Computed values

DFT-HSE06 run on Ga5P3Se3 (space group Pmm2) finished: calculated minimum vertical gap between the valence and conduction bands = 1.74 eV
DFT-HSE06 run on BiSn4PTe4 (space group Cm) finished: calculated minimum vertical gap between the valence and conduction bands = 0.29 eV
DFT-HSE06 run on trigonal magnesium bismuthide finished: calculated minimum vertical gap between the valence and conduction bands = 0.37 eV
DFT-HSE06 run on NaFeS2 (space group I-42d) finished: calculated minimum vertical gap between the valence and conduction bands = 2.77 eV
DFT-HSE06 run on ordered K0.5Na0.5MgF3 (space group Fm-3m) finished: calculated minimum vertical gap between the valence and conduction bands = 8.86 eV
DFT-HSE06 run on In2SnO5 (space group Pnma) finished: calculated minimum vertical gap between the valence and conduction bands = 2.71 eV, theoretical density = 7.11 g/cm^3
DFT-HSE06 run on Al3O3N (space group P6_3/m) finished: calculated minimum vertical gap between the valence and conduction bands = 2.72 eV, theoretical density = 2.91 g/cm^3, decomposition energy (negative if stable) = 118 meV/atom; vs measured: Al3O3N (cubic, Fd-3m): density 3.78 g/cm³ (calculated from lattice parameter)
DFT-HSE06 run on Ag6GeO4(SeO4) (space group I4_1/amd) finished: calculated minimum vertical gap between the valence and conduction bands = 0.71 eV
DFT-HSE06 run on Be8GeSi2As2Se7 (space group Pmm2) finished: calculated minimum vertical gap between the valence and conduction bands = 1.69 eV
r²SCAN+rVV10 run on ordered Na0.5Li0.5SnBr1.5Cl1.5 (space group R3) finished: calculated minimum vertical gap between the valence and conduction bands = 3.63 eV
DFT-HSE06 run on SrSe3 (space group Pca2_1) finished: calculated minimum vertical gap between the valence and conduction bands = 1.28 eV
DFT-HSE06 run on NdAc3Be4O10 (space group P1) (remark: 4f levels left out) finished: calculated minimum vertical gap between the valence and conduction bands = 5.79 eV, calculated E_g^SOC = 5.70 eV
DFT-HSE06 run on Mg3Al4C4S (space group R-3m) finished: calculated minimum vertical gap between the valence and conduction bands = 3.54 eV
DFT-HSE06 run on SrO2 (space group Immm) finished: calculated minimum vertical gap between the valence and conduction bands = 4.35 eV
DFT-r2SCAN run on ZnCoRhO4 (space group P4_122) finished: calculated minimum vertical gap between the valence and conduction bands = 1.26 eV
DFT-HSE06 run on HfZrO4 (space group Pc) finished: calculated minimum vertical gap between the valence and conduction bands = 5.98 eV, theoretical density = 8.24 g/cm^3, decomposition energy (negative if stable) = 23 meV/atom
r²SCAN+D4 run on IBr (space group Pnma) finished: calculated minimum vertical gap between the valence and conduction bands = 1.48 eV
r²SCAN+U+rVV10 run on VMoO5 (vanadyl molybdate) (space group P4/n) finished: calculated minimum vertical gap between the valence and conduction bands = 1.81 eV; vs measured: optical gap 0.9 eV (direct allowed plot, lower of two edges, photoacoustic spectroscopy)
DFT-HSE06 run on GeSe (germanium selenide) (space group C2/m) finished: calculated minimum vertical gap between the valence and conduction bands = 1.57 eV, calculated E_g^SOC = 0.88 eV; vs measured: GeSe (Pnma): smallest direct gap 1.15 eV (single crystal, room-temperature absorption); GeSe (orthorhombic, Pnma): band gap 1.16 eV
DFT-HSE06 run on PtS2 (platinum disulfide) (space group Fd-3m) finished: calculated minimum vertical gap between the valence and conduction bands = 2.22 eV
DFT-HSE06 run on Ba3CaAlO4(AsO4) (space group Pc) finished: calculated minimum vertical gap between the valence and conduction bands = 4.90 eV, calculated E_g^SOC = 4.87 eV
r²SCANh run on Rb3Hf3Ge3TaO16 (space group R3m) finished: calculated minimum vertical gap between the valence and conduction bands = 5.35 eV, theoretical density = 4.43 g/cm^3
r²SCANh run on NaGaSe2 (space group I-42d) finished: calculated minimum vertical gap between the valence and conduction bands = 2.97 eV, theoretical density = 3.95 g/cm^3, decomposition energy (negative if stable) = -12 meV/atom
DFT-HSE06 run on ZnO2 (zinc peroxide) (space group Pa-3) finished: calculated minimum vertical gap between the valence and conduction bands = 4.64 eV, theoretical density = 5.55 g/cm^3; vs measured: density 5.5 g/cm³ (298 K)
DFT-HSE06 run on CaAlTiN3 (space group P2_1) finished: calculated minimum vertical gap between the valence and conduction bands = 4.06 eV, theoretical density = 3.34 g/cm^3, decomposition energy (negative if stable) = 37 meV/atom
DFT-HSE06 run on K2BaPdV2O8 (space group P-1) finished: calculated minimum vertical gap between the valence and conduction bands = 3.63 eV, calculated E_g^SOC = 3.37 eV
DFT-HSE06 run on Be2GeO4 (space group R-3) finished: calculated minimum vertical gap between the valence and conduction bands = 6.22 eV
DFT-HSE06 run on Li2Mg4InGa3Al2Te10 (space group P2) finished: calculated minimum vertical gap between the valence and conduction bands = 0.72 eV, calculated E_g^SOC = 0.70 eV
DFT-HSE06 run on AuSbTe (space group C2/c) finished: calculated minimum vertical gap between the valence and conduction bands = 0.70 eV
DFT-HSE06 run on KTlRe2O8 (space group Pmn2_1) finished: calculated minimum vertical gap between the valence and conduction bands = 5.09 eV
DFT-HSE06 run on Al2TiO5 (space group C2/c) finished: calculated minimum vertical gap between the valence and conduction bands = 4.49 eV, theoretical density = 4.04 g/cm^3, decomposition energy (negative if stable) = 60 meV/atom; vs measured: Al2TiO5 (tialite, Cmcm): density 3770 kg/m³
DFT-HSE06 run on SrSnN2 (space group R-3m) finished: calculated minimum vertical gap between the valence and conduction bands = 2.16 eV